We ran SevenNet-0 (machine-learned potential) on Ag1 Cu1 Rb2 Te2 [P-6m2] and found that its compression modulus is 22 GPa. When Al2 In3 P4 Sb1 [R3m] is calculated with SevenNet-l3i5 (machine-learned potential), the average volume per atom is 26 Å^3/atom. We ran r2SCAN on Pt1 Ru1 Ti4 [P4/mmm] and found that its calculated density is 8.698 g/cm^3, its mean nearest-neighbour distance is 2.689 angstrom, its cell length a is 3.103 angstrom, its cell parameter along the c axis is 9.670 angstrom and its mean distance d$_{avg}$ of the 8 nearest atoms from the Pt site is 2.714 angstrom. When strontium hexafluorosilicate [R-3] is calculated with r2SCAN, the average volume per atom is 14 Å^3/atom. We ran r2SCAN on Pd4Cu5 [C2/m] and found that its calculated density is 10.41 g/cm^3, its mean nearest-neighbour distance is 2.610 angstrom, its cell length a is 8.386 angstrom, its unit-cell edge length b is 3.724 angstrom, its cell parameter along the c axis is 7.997 angstrom and its angle β between the conventional lattice vectors a and c is 108.2 °. We ran r2SCAN on Ga1 Mn1 O3 [P6$_3$/mmc] and found that its cell length a is 3.207 angstrom, its cell parameter along the c axis is 11.73 angstrom, its calculated density is 5.485 g/cm^3 and its mean nearest-neighbour distance is 1.956 angstrom. We ran r²SCAN+rVV10 on C12H28NiP2Se4 [P21/c] (at 3 GPa) (remark: doubtful) and found that its hole conductivity effective mass (directional harmonic mean) is 7.270 m_e. We ran PET-OMat-S (machine-learned potential) on SnGe4Se5 [Immm] and found that its E$_{form}$ is -0.2 eV atom⁻¹. When Cr1 Se2 Te4 W2 [P3m1] (AFM, alternating (10-10) planes) is calculated with HSE06, the calculated bandgap is 0.0 eV. When AlB2-type BaGa$_2$ is calculated with HSE06, the C$_{33}$ is 71.62 GPa, the C$_{44}$ is 25.43 GPa, the Poisson's ratio (Hill) is 0.202, the longitudinal sound velocity v$_l$ (polycrystalline) is 3.866 km s⁻¹, the polycrystalline shear wave velocity is 2.362 km s⁻¹ and the elastic-constant Debye temperature T$_D$ is 252.0 K. We ran MS2 on Na2 S2 Sb1 Sc1 Se2 [P2/m] (remark: doubtful: it includes the strain energy of another functional's geometry) and found that its E$_{form}$ is -1.2 eV atom⁻¹. When Nb2 S1 Se1 Te2 [P3m1] (P3m1-ordered, unlike-pair fraction 27%) is calculated with r²SCAN+D3(BJ), the calculated density is 6.412 g/cm^3, the mean nearest-neighbour distance is 2.639 angstrom, the cell length a is 3.527 angstrom and the cell parameter along the c axis is 26.54 angstrom. When Ge3AsO4F3 [R3] is calculated with r2SCAN, the hole conductivity effective mass (directional harmonic mean) is 2.346 m_e. In experiments on GaSe (P63mc), the band gap is 3.5 eV (film, 1 layer, 77 K, scanning tunnelling spectroscopy). When delta-GaSe [P63mc] (+1.2% shear strain between [11-20] and [0001]) is calculated with HSE06+D3, the calculated smallest valence-to-conduction band gap at the same k-point is 1.925 eV, the E(ε) − E(0) is -0.343 meV atom⁻¹ and the shear stress σ$_s$ is 0.065 GPa. We ran PBE+U on NaNiTi2F11 [C2/m] and found that its magnetization M is 0.1 Bohr magnetons per atom. When Hg3 Te4 Zn1 [R3m] is calculated with LDA, the compression modulus is 54 GPa. When cesium tetrabromomanganate(II) [I4/mmm] is calculated with r2SCAN (remark: not the ground state), the E$_{form}$ is -1.8 eV atom⁻¹. When Nb3Pd2 [I4/mmm] is calculated with PET-OMAD-S (machine-learned potential), the average volume per atom is 16 Å^3/atom. We ran EAM (force field) on Co3 Ni4 Pt1 [P4/mmm] and found that its Hill-averaged shear modulus G$_H$ is 64.33 GPa, its E$_{Hill}$ is 172.6 GPa, its C$_{11}$ is 289.4 GPa, its C$_{12}$ is 103.7 GPa, its C$_{13}$ is 160.0 GPa and its C$_{33}$ is 209.0 GPa. We ran MACE-MPA-0 (machine-learned potential) on Al1 Ga1 [Pm-3m] and found that its average volume per atom is 18 Å^3/atom. We ran GW (G0W0 from HSE06) on Bi2Sb4O8BrCl [I4/mmm] (on the lattice of In2Sb4O8BrCl) and found that its calculated bandgap is 2.0 eV. When indium bismuthide [P6$_3$/mmc] is calculated with WC (remark: doubtful: it includes the strain energy of another functional's geometry), the E$_{form}$ is 0.1 eV atom⁻¹. When C$_{38}$H$_{22}$ [P2$_1$/c] is calculated with r²SCAN+D3(BJ) (remark: doubtful: the cell isn't fully relaxed), the calculated bandgap is 1.4 eV. When FeSn2C6P6 [P-31m] is calculated with rVV10, the calculated smallest valence-to-conduction band gap at the same k-point is 0.941 eV. When germanium tetrachloride [I-42m] (external pressure of 6 GPa) is calculated with TASK, the calculated bandgap is 5.0 eV. As measured, Ga2O3 (R-3c) has a smallest direct gap of 5.3 eV (α (corundum)). When corundum-type gallium oxide is calculated with GLLB-SC, the calculated smallest valence-to-conduction band gap at the same k-point is 5.154 eV. When Ca1 La1 Pd2 Si4 [Amm2] is calculated with PBEsol, the average volume per atom is 19 Å^3/atom. When Ag2 Cu4 In3 Pd1 Sn2 [Pm] is calculated with PBEsol, the electronic DOS in a window of about ±0.4 eV centered on the Fermi energy is 0.358 states/eV per atom. We ran r2SCAN on Li1 Mg1 Na1 Se4 Zr1 [P2/m] (-1.5% strain along the [100] axis, no transverse cell relaxation) and found that its hole conductivity effective mass (directional harmonic mean) is 0.470 m_e, its E(ε) − E(0) is 1.491 meV atom⁻¹ and its uniaxial normal stress (compression negative) is -1.495 GPa. When Co1 Fe3 Ni4 [P4/mmm] is calculated with EAM (force field), the lowest optical-branch frequency at the BZ center (negative for an imaginary mode) is 80.12 cm^-1. We ran vdW-DF3-opt2 on C6F8O4 [P-1] (at 4.5 GPa) and found that its average volume per atom is 10 Å^3/atom. When Ge2 Sb2 Se5 [Cm] (+1.5% strain along the [100] axis, no transverse cell relaxation) is calculated with PBEsol (remark: doubtful: the gap is so narrow that the bands may be crossed or inverted), the calculated smallest valence-to-conduction band gap at the same k-point is 0.043 eV.